Calculated properties

DFT (PBEsol) predicts that In2AuSb3 (space group Imm2) has an elastic Debye temperature of 103.4 K.

DFT (PBE) predicts that WMo3Te8 (space group No. 44) (-1% uniaxial strain along [100]) (remark: doubtful) has a mean electron effective mass of 0.48 electron masses.

DFT (PBEsol) gives CsGeI2Br (space group No. 47) (-1% biaxial strain in the (001) plane) a longest distance from Cs to its first shell of neighbours of 4.826 Å and a strain normal to the (001) plane of 0.673 %.

DFT (PBE) predicts that AlB2-type TiB2 (space group No. 191) has a density of states within about 0.2 eV of the Fermi level of 0.130 states/eV per atom, a resistivity times mean free path, ρλ (mean over directions) of 23.19 10⁻¹⁶ Ω m², a resistivity times mean free path, ρλ (in the basal plane) of 21.12 10⁻¹⁶ Ω m² and a resistivity times mean free path, ρλ (along c) of 28.83 10⁻¹⁶ Ω m².

DFT (PBEsol) predicts that SnSrHf2O6 (space group No. 123) has a density of 7.971 g/cm³, a mean distance to the nearest neighbour of 2.214 Å, a lattice constant a of 4.094 Å, a lattice constant c of 8.193 Å and a mean distance from the Sn site to its 12 nearest neighbours of 2.915 Å.

rVV10 predicts that SnSbCl (space group No. 156) (at 4 GPa) has a calculated band gap of 0.00 eV.

DFT-LDA predicts that VHfTa2Si2 (space group No. 38) (at 6 GPa) has a volume of 15.0 Å³ per atom.

RPBE predicts that CdZn3S2Te2 (space group No. 115) has a calculated band gap of 0.79 eV.

WC predicts that BaSrNb2O6 (space group No. 123) has a density of states within about 0.2 eV of the Fermi level of 0.257 states/eV per atom.

DFT (PBEsol) gives orthorhombic MgSiN2 (space group No. 33) (+1.2% biaxial strain in the (010) plane) a calculated band gap of 3.92 eV. In the lab, unstrained MgSiN2 (Pna21) shows a band gap of 5.6 eV (X-ray emission and absorption).

DFT-LDA gives ZnGeSe2 (space group No. 166) an elastic Debye temperature of 292.7 K.

PET-OMAD-S (machine-learned potential) predicts that Mg2HgZnS4 (space group No. 99) (remark: doubtful: it relaxed to a cell whose proportions differ from the given one's by over 8%) has a formation energy of -0.86 eV per atom.

PW91 gives LiMg2Ag (space group No. 225) (+0.75% uniaxial strain along [111]) a density of states within about 0.2 eV of the Fermi level of 0.345 states/eV per atom, a mean Fermi velocity of 10.30 10⁵ m/s, an energy relative to the unstrained cell of 0.281 meV/atom and a uniaxial stress, positive in tension of 0.682 GPa.

DFT (PBE) gives LaNi2P2 (space group No. 139) a volume of 15.5 Å³ per atom. Experiment gives LaNi2P2 (I4/mmm) a volume of 15.47 Å³/atom (diffraction).

PBE+U predicts that Sr2FeVO6 (space group No. 87) has a volume of 12.0 Å³ per atom.

DFT (PBE) gives TaNbO5 (space group No. 12) (+1% uniaxial strain along [010]) a volume of 14.2 Å³ per atom.

AM05 predicts that KLaNBr (space group No. 160) (remark: without LO-TO splitting) has a highest zone-center phonon frequency of 368 cm⁻¹.

revPBE+D3 predicts that Cd2AsI (space group No. 156) (+1.5% shear strain between [0001] and [1-100]) (remark: without LO-TO splitting) has a highest zone-center phonon frequency of 217 cm⁻¹.

DFT (r2SCAN) gives Ti2SiGeO8 (space group No. 44) a volume of 9.5 Å³ per atom.

rSCAN predicts that VTa2NbO8 (space group No. 65) (-3% biaxial strain in the (010) plane) has a density of states within about 0.4 eV of the Fermi level of 0.333 states/eV per atom, a spin polarisation near the Fermi level of 39.68 % and a largest spin moment on one atom of 2.072 μB.

WC gives Rb2TeBrF6 (space group No. 225) a density of states within about 0.2 eV of the Fermi level of 0.387 states/eV per atom.

rev-vdW-DF2 gives ZnSnO2 (space group No. 99) a calculated band gap of 1.27 eV.

DFT (PBE) predicts that MoCo2As12 (space group C2/c) has a net magnetic moment of 0.00 μB per atom.

SevenNet-l3i5+D3(BJ) (machine-learned potential) gives CuAu-ordered InGaSb2 (remark: without LO-TO splitting) a highest zone-center phonon frequency of 192 cm⁻¹.